Computed values

According to BLYP, Na2SO4-V (remark: of the electrons alone, at long wavelengths) has a refractive index of 1.49 and a Δn of 0.0150. In experiments on it, the refractive index is 1.484 (orthorhombic) and the size of the birefringence is 0.013 (thenardite).
At the HSEsol level, scheelite-type LiGdF4 (remark: of the electrons alone, at long wavelengths) shows a refractive index of 1.50 and a Δn of 0.0348.
According to DFT (PBEsol), Ca2Ta2O7 in C2 (remark: of the electrons alone, at long wavelengths) has a refractive index of 2.17 and a Δn of 0.0143.
At the PBEsol+U level, wolframite-type NiWO4 (remark: of the electrons alone, at long wavelengths, on the crystal relaxed again in that, with a U of 6.2 eV on Ni and 6.2 eV on W) shows a refractive index of 2.33 and a Δn of 0.145.
At the hybrid DFT (HSE06) level, orthorhombic I1 In1 in Cmcm (remark: of the electrons alone, at long wavelengths) shows a refractive index of 2.74 and a Δn of 0.151.
At the r2SCANh level, B1 RbF (remark: of the electrons alone, at long wavelengths) shows a refractive index of 1.42 and a Δn of 0.000. Experiment gives RbF (Fm-3m) a refractive index of 1.398 (NaCl type, at 589 nm, 291 K).
At the hybrid DFT (HSE06) level, inverse spinel CuFe2O4 in Imma (remark: of the electrons alone, at long wavelengths) shows a refractive index of 2.33 and a Δn of 0.158.
At the HSEsol level, cubic BaZrO3 (remark: of the electrons alone, at long wavelengths) shows a refractive index of 2.07 and a Δn of 0.000.
At the r2SCAN+D3 level, AlSb in F-43m (remark: of the electrons alone, at long wavelengths) shows a refractive index of 3.18 and a Δn of 0.000. Experimentally, it has a refractive index of 3.2 (298 K).
At the r2SCAN with independent particles and r2SCAN's gap, at 589 nm level, rock-salt MgS in Fm-3m (on the r2SCAN structure) shows a refractive index of 2.35 and a Δn of 0.000. Experiment gives MgS (Fm-3m) a refractive index of 2.271 (B1, at 589 nm).
According to r2SCANh, monoclinic Ba1 Ga2 O8 Si2 in C2/c (remark: of the electrons alone, at long wavelengths) has a refractive index of 1.62 and a Δn of 0.0165.
According to HSEsol, cubic F2 Pb1 in Fm-3m (remark: of the electrons alone, at long wavelengths) has a refractive index of 1.76 and a Δn of 0.000. Measurements on it find a refractive index of 1.818 (cubic, single crystal, at 400 nm).
At the DFT (PBEsol) level, wolframite-type MgWO4 (remark: of the electrons alone, at long wavelengths) shows a refractive index of 2.10 and a Δn of 0.226. In experiments on it, the refractive index is 2.167 (at 1064 nm, greatest principal value, prisms).
At the revPBE level, fluorite-type SrCl2 in Fm-3m (remark: of the electrons alone, at long wavelengths) shows a refractive index of 1.67 and a Δn of 0.000. As measured, SrCl2 (Fm-3m) has a refractive index of 1.6.
According to BLYP, chalcopyrite CuGaS2 (remark: of the electrons alone, at long wavelengths) has a refractive index of 3.12 and a Δn of 0.0364. As measured, CuGaS2 (I-42d) has a refractive index of 2.67 (chalcopyrite) and a size of the birefringence of 0.0057 (ne < no).
According to DFT (PBEsol), rhombohedral KIO3 (remark: of the electrons alone, at long wavelengths) has a refractive index of 2.02 and a Δn of 0.162. When KIO3 (monoclinic) is measured, the refractive index is 1.828 (single crystal, at 589 nm, middle principal value).
At the DFT (r2SCAN) level, triclinic Ag2Mo2O7 (remark: of the electrons alone, at long wavelengths) shows a refractive index of 2.34 and a Δn of 0.243.
According to r2SCAN+D3, Bi2O2Se in I4/mmm (remark: of the electrons alone, at long wavelengths) has a refractive index of 3.31 and a Δn of 0.417.
According to r2SCANh, monoclinic K2 Mo3 O10 in C2/c (remark: of the electrons alone, at long wavelengths) has a refractive index of 1.74 and a Δn of 0.0798.
At the r2SCAN with independent particles and G0W0's gap, at 589 nm level, YAG (Y3Al5O12) in Ia-3d (on the r2SCAN structure) shows a refractive index of 1.75 and a Δn of 0.000. In experiments on it, the refractive index is 1.82 (garnet, at 800 nm, 300 K).
According to revPBE, β-Mg2Si (remark: of the electrons alone, at long wavelengths) has a refractive index of 3.91 and a Δn of 0.000. In experiments on it, the refractive index is 4 (at 550 nm, approximate value).
At the r2SCAN with spin-orbit coupling, by independent particles and with the shift to HSE06's gap, at 589 nm level, B2 TlBr (r2SCAN+rVV10 optimized structure) shows a refractive index of 2.69 and a Δn of 0.000. Experimentally, it has a refractive index of 2.418 (at 589 nm).
At the DFT (r2SCAN) level, antifluorite Mg2Ge in Fm-3m (remark: of the electrons alone, at long wavelengths) shows a refractive index of 3.61 and a Δn of 0.000. Experimentally, it has a refractive index of 3.9 (at 550 nm, approximate value).
At the HSEsol level, orthorhombic Gd1 O3 Sc1 in Pnma (remark: of the electrons alone, at long wavelengths) shows a refractive index of 2.06 and a Δn of 0.0507. When Gd1 O3 Sc1 (Pnma) is measured, the refractive index is 2.17 (film, ellipsometry at 400 nm).